beta-NaFeO2-type GeN2Zn, uniaxial strain ∥ [100]: +1.5% / PBEsol / volume per atom 11 Å3/atom [measured: unstrained GeN2Zn (Pna21): volume 11.40 Å³/atom (diffraction)]
SnSeTe [C2/m], +0.5% biaxial strain in the (100) plane / LDA / volume per atom 27 Å3/atom
tetragonal Li3CrO8 (lithium chromium oxide) [I-42m, #121] / PBEsol / volume per atom 10 Å3/atom
orthorhombic Au2CdGeTe4 [Amm2, #38] / r2SCAN / volume per atom 32 Å3/atom
orthorhombic As3B6InN4 [Imm2, #44], under biaxial strain of -0.8% in the (010) plane / r2SCAN / volume per atom 10 Å3/atom
monoclinic intermetallic Co2Pt2Cu3 [C2/m, #12] / r2SCAN / volume per atom 13 Å3/atom
tetragonal intermetallic Zn3NbAu4 [P4/mmm, #123] / PBEsol / volume per atom 16 Å3/atom
trigonal AlAs2In5P4 [P3m1, #156], under biaxial strain of +2% in the (11-20) plane / HSE06 / volume per atom 26 Å3/atom
orthorhombic Se [Cmme, #67] / r2SCAN+rVV10 / volume per atom 29 Å3/atom [measured: Se (P21/c): volume 30.28 Å³/atom (diffraction)]
orthorhombic CNNbZr [Pmma, #51] / TM / volume per atom 12 Å3/atom
Cr2ZrS4 [C2/m], spins ferromagnetic / r2SCAN / volume per atom 19 Å3/atom
monoclinic Pb2SnZnTe4 (lead tin zinc telluride) [Pm, #6] / PBEsol / volume per atom 36 Å3/atom
stannite Cu2GeHgS4 [I-42m, #121], under biaxial strain of -1% in the (100) plane / HSE12+SOC / volume per atom 20 Å3/atom [measured: unstrained Cu2GeHgS4 (I-42m): volume 19.84 Å³/atom (diffraction)]
rhombohedral In2Ga3Al2P7 (indium gallium aluminum phosphide) [R3m, #160], uniaxial strain ∥ [1-100]: +1.5% / PBEsol / volume per atom 22 Å3/atom
tetragonal PbHg2ZnTe4 (lead mercury zinc telluride) [I-4, #82] / HSE06 / volume per atom 37 Å3/atom
hexagonal intermetallic Hf2OsAl3 [P6_3/mmc, #194] / MACE-MPA-0 (machine-learned potential) / volume per atom 17 Å3/atom